Computed values

According to SevenNet-l3i5 (machine-learned potential), hexagonal NiZrMg [P-62m] (remark: doubtful: it relaxed to a cell whose proportions differ from the given one's by over 8%) has a volume of 17 Å³/atom.
According to PBEsol, orthorhombic Ru$_6$TiSi$_5$ [Cmmm] (-0.5% [010] uniaxial strain) has a volume of 13 Å³/atom.
According to HSE06, Cd3HgS4 [R3m] has a volume of 26 Å³/atom.
At the HSE06 level, stannite MnCu$_2$GeSe$_4$ shows a volume of 23 Å³/atom.
According to PET-OMat-S (machine-learned potential), orthorhombic ZrSi [Cmmm] has a volume of 18 Å³/atom. In the lab, ZrSi (Cmcm) shows a volume of 17.49 Å³/atom (diffraction).
According to MACE-MPA-0 (machine-learned potential), trigonal MnCuKCl$_6$ [P312] has a volume of 27 Å³/atom.
At the rev-vdW-DF2 level, MgSn2I6 [C2/m] shows a volume of 39 Å³/atom.
According to SG4, rhombohedral GaTaO$_2$ [R-3m] has a volume of 13 Å³/atom.
At the HISS level, tetragonal V$_3$Se [I-42m] (+3% [001] uniaxial strain) shows a volume of 13 Å³/atom.
According to PBEsol, monoclinic Ca$_4$GeTe$_2$S$_3$ [C2] (-0.8% [100] uniaxial strain) has a volume of 25 Å³/atom.
At the HSE03 level, Hf4GaO8 [F-43m] (-1.5% biaxial strain in the (001) plane) (remark: doubtful: the cells may be in different spin or electronic states, so their differences needn't come from the stated change) shows a volume of 15 Å³/atom.
According to SG4, cubic PbTe$_2$ [Pa-3] has a volume of 37 Å³/atom.